Measurements on unstrained Tl3AsSe3 (R3m) find a volume of 28.50 Å³/atom (diffraction). At the WC level, Tl3AsSe3 (R3m) (+2% biaxial strain in the (10-10) plane) shows a volume per atom of 29 Å^3/atom.
At the PW91 level, Sr2TiNbSe6 (P-3m1) shows a DOS at EF of 0.156 states/eV per atom.
At the PBE level, Ti4MnTl2 (I4/mcm) shows a volume per atom of 20 Å^3/atom.
According to TPSS, β-tin (I41/amd) ((001) in-plane biaxial strain of +3%) has a density of electronic states g(E) within roughly 0.2 eV on either side of the Fermi level of 0.507 states/eV per atom, an average vF of 12.61 10⁵ m/s and an average in-plane stress (σxx + σyy)/2 (tensile > 0) of 2.712 GPa.
According to MACE-MPA-0 (machine-learned potential), ordered AlP0.25As0.5Sb0.25 (Pm) (+1.6% [001] uniaxial strain) has an E_strain of 1.741 meV/atom and a uniaxial stress (tension positive) of 1.452 GPa.
At the PBEsol level, PtPdNi2Ge4 (Pm) shows a density of electronic states g(E) within roughly 0.2 eV on either side of the Fermi level of 0.315 states/eV per atom.
At the LDA+U level, Sc2Ti2O7 (C2/m) shows a calculated lowest direct band-gap energy E_dir of 3.947 eV.
According to PET-OMat-S (machine-learned potential), Ag7Cd (Cmmm) ((010) in-plane biaxial strain of +1%) has a volume per atom of 18 Å^3/atom.